Simulation summary

formula, space group, method, remark, result, experimental value
EuWO4Cl, C2/m, r2SCAN, the magnetic order is undecided, maximum local magnetic moment 6.00 Bohr magnetons; μ_0M_s 0.54 T; E(lowest non-FM order) − E(FM) 0.0 meV per magnetic atom, -
Sr3Mn4O9, "P-6m2, hexagonal", r2SCAN+U, -, maximum local magnetic moment 4.19 Bohr magnetons; μ_0M_s 0.00 T; E(lowest non-FM order) − E(FM) -69 meV per magnetic atom, -
Cs4Cu3F10, "C2, monoclinic", r2SCAN, -, maximum local magnetic moment 0.75 Bohr magnetons; μ_0M_s 0.11 T; E(lowest non-FM order) − E(FM) 2 meV per magnetic atom, -
Ce3Pd4Si4, "Immm, orthorhombic", r2SCAN, the magnetic order is undecided, maximum local magnetic moment 0.89 Bohr magnetons; μ_0M_s 0.00 T; Fermi-level spin polarization magnitude 0.0 %, -
sodium manganese dioxide, "P4/mmm, tetragonal", r2SCAN+U, -, maximum local magnetic moment 3.07 Bohr magnetons; μ_0M_s 0.00 T; E(lowest non-FM order) − E(FM) -211 meV per magnetic atom, NaMnO2 (C2/m): ordered moment 2.92 μB (for Mn)
KMoOF2, P4/mmm, r2SCAN, -, maximum local magnetic moment 1.42 Bohr magnetons; μ_0M_s 0.00 T; E(lowest non-FM order) − E(FM) -437 meV per magnetic atom, -
RbMo2Br4Cl3, "C2, monoclinic", r2SCAN+rVV10, -, maximum local magnetic moment 2.08 Bohr magnetons; μ_0M_s 0.25 T, -
KNiInF6, Pna21, r2SCAN+U, -, maximum local magnetic moment 1.76 Bohr magnetons; μ_0M_s 0.00 T; E(lowest non-FM order) − E(FM) -1 meV per magnetic atom, -
NiMnF6, "R-3, rhombohedral", HSE06, -, maximum local magnetic moment 2.56 Bohr magnetons; μ_0M_s 0.60 T; E(lowest non-FM order) − E(FM) 11 meV per magnetic atom, "saturation moment per atom 0.569 μB (LiSbF6 type, 4.2 K, magnetization vs 1/H)"
TiCu2, "I4/mmm, tetragonal", PBEsol, the magnetic order is undecided, maximum local magnetic moment 0.23 Bohr magnetons; μ_0M_s 0.00 T; Fermi-level spin polarization magnitude 0.0 %; E(lowest non-FM order) − E(FM) -2 meV per magnetic atom, -
MoMnB2, I41md, r2SCAN, -, maximum local magnetic moment 2.67 Bohr magnetons; μ_0M_s 0.79 T; Fermi-level spin polarization magnitude 11 %; E(lowest non-FM order) − E(FM) 5 meV per magnetic atom, -
SrFe2Si2, "I4/mmm, tetragonal", PBE, -, maximum local magnetic moment 0.65 Bohr magnetons; μ_0M_s 0.00 T; Fermi-level spin polarization magnitude 0.0 %; E(lowest non-FM order) − E(FM) -3.9 meV per magnetic atom, -